{"compound": "LaAl2B", "space_group": "P6222", "system": "-1% uniaxial strain along [11-20]", "method": "PBE", "atomic volume [A^3/atom]": 18.7}
{"compound": "CoMnSSe", "space_group": "R3m, No. 160", "method": "PBEsol", "net magnetization [Bohr magnetons per atom]": 0.26}
{"compound": "La2YLuO6", "space_group": "P3m1", "system": "+0.5% uniaxial strain along [0001]", "method": "PBE", "ΔE vs. the undeformed cell [meV atom⁻¹]": 0.079, "uniaxial normal stress (compression negative) [GPa]": 0.524}
{"compound": "NbMo₂", "space_group": "P3̄m1, No. 164", "method": "PBEsol", "remark": "doubtful", "average Fermi velocity [10⁵ m/s]": 7.576}
{"compound": "CFTSe (Cu₂FeSnSe₄)", "space_group": "I4̄2m, No. 121", "system": "+1% (001) biaxial strain", "method": "LDA", "net magnetization [Bohr magnetons per atom]": 0.00}
{"compound": "ordered CuGa₀.₅Al₀.₅O₂", "space_group": "P3̄m1, No. 164", "method": "PBEsol", "formation energy per atom [eV atom⁻¹]": -1.77}
{"compound": "Li₄Na₂HgPb", "space_group": "P4/mmm, No. 123", "system": "-0.8% (001) biaxial strain", "method": "PET-OMAD-S (machine-learned potential)", "ΔE vs. the undeformed cell [meV atom⁻¹]": 0.289, "average in-plane stress (σxx + σyy)/2 (tensile > 0) [GPa]": -0.274}
{"compound": "TiMo₃S₄Se₄", "space_group": "Pmm2, No. 25", "method": "r2SCAN+rVV10", "lattice parameter along the a axis [angstrom]": 3.263, "cell length b [angstrom]": 12.67, "length of lattice vector c [angstrom]": 5.685, "density ρ [g/cm³]": 5.511, "average nearest-neighbor distance ⟨dNN⟩ [angstrom]": 2.468, "minimum distance from Mo to its nearest neighbors [angstrom]": 2.426}
{"compound": "KSnO3", "space_group": "P4mm", "method": "PBEsol", "N(E) within ~0.2 eV of EF [states/eV per atom]": 0.958}
{"compound": "BiSbSe3", "space_group": "Pnma", "system": "-3% uniaxial strain along [010]", "method": "PBE+D3(BJ)", "ΔE vs. the undeformed cell [meV atom⁻¹]": 5.106, "uniaxial normal stress (compression negative) [GPa]": -2.049}
{"compound": "ordered Sr₀.₅Ca₀.₅NbO₃", "space_group": "P4/mmm, No. 123", "method": "PBEsol", "atomic volume [A^3/atom]": 12.8}
{"compound": "SnCd₂F₆", "space_group": "Cmmm, No. 65", "method": "r2SCAN+rVV10", "remark": "doubtful: it includes the strain energy of another functional's geometry", "formation energy per atom [eV atom⁻¹]": -2.46}
{"compound": "ordered Ta₀.₅Nb₀.₅SbO₅", "space_group": "Pm, No. 6", "system": "-1.5% (100) biaxial strain", "method": "PBEsol", "calculated smallest direct gap [eV]": 2.459}
{"compound": "Pb6MgSe7", "space_group": "R-3m", "method": "GFN1-xTB (tight binding)", "bulk modulus B0 [GPa]": 87}
{"compound": "copper iodide (CuI)", "space_group": "P4/nmm, No. 129", "lab value": "CuI (F-43m): volume = 29.08 Å³/atom (diffraction)", "method": "r2SCAN+rVV10", "atomic volume [A^3/atom]": 26.2}
{"compound": "ordered W₀.₂₅Mo₀.₇₅Se₂", "space_group": "Pmm2, No. 25", "system": "+1.5% (010) biaxial strain", "method": "GFN1-xTB (tight binding)", "remark": "doubtful: it relaxed to a cell whose proportions differ from the given one's by over 8%", "atomic volume [A^3/atom]": 20.3}